First-principles data

HSE06 gives a (010) slab of dithallium tritelluride (Tl$_{2}$Te$_{3}$) [C2/c, No. 15] (6.5 Å film) a computed band gap of 1.19 eV. Experimentally, bulk Tl2Te3 (C2/c) has a band gap of 0.68 eV.

HSE06 gives a (100) slab of Ga$_{2}$AsSb [P2$_{1}$, No. 4] (11.4 Å film) a computed band gap of 0.00 eV. In experiments on bulk GaAs0.5Sb0.5 (alloy, F-43m), the band gap is 0.81 eV.

HSE06 gives a (110) slab of KNa$_{4}$I$_{5}$ [I4/mmm, No. 139] (9.8 Å film) a computed band gap of 4.70 eV.

HSE06 gives the (11-20) surface of MgTlO6I [P312] (10.4 Å film) a computed band gap of 2.05 eV.

HISS predicts that a (001) slab of BaAgSn [P2$_{1}$3, No. 198] (7.3 Å film) has a computed band gap of 0.35 eV.

LDA predicts that UCuBi2 [P4/nmm] (remark: not the ground state) has a computed band gap of 0.00 eV.

HSE06 predicts that the (001) surface of Hf2Mo2C3 [C2/m] (5.2 Å film) has a computed band gap of 0.00 eV.

r2SCAN gives Cs$_{2}$PbSn$_{2}$Te$_{4}$ [C2/m, No. 12] a computed band gap of 0.93 eV.

HSEsol gives the (001) surface of Ti4NiAl7 [Immm] (12.0 Å film) a computed band gap of 0.00 eV.

r2SCAN predicts that NbW$_{3}$Rh$_{4}$Ni$_{8}$ [I4/mmm, No. 139] has a computed band gap of 0.00 eV.

HSE06 gives a (110) slab of niobium diphosphide (NbP$_{2}$) [C2/m, No. 12] (12.0 Å film) a computed band gap of 0.00 eV.

PBEsol gives TlGaO$_{2}$ [Ima2, No. 46] a computed band gap of 2.15 eV.

HSE06 gives Hf$_{3}$Nb$_{2}$C$_{3}$N$_{2}$ [I4/mmm, No. 139] a computed band gap of 0.00 eV.

HSEsol predicts that ZnMoN$_{2}$ [P6$_{3}$mc, No. 186] has a computed band gap of 0.52 eV.

r2SCAN gives Zr$_{6}$Mo$_{3}$W [Amm2, No. 38] a computed band gap of 0.00 eV.

LDA predicts that NbVO5 [P-1] has a computed band gap of 1.64 eV.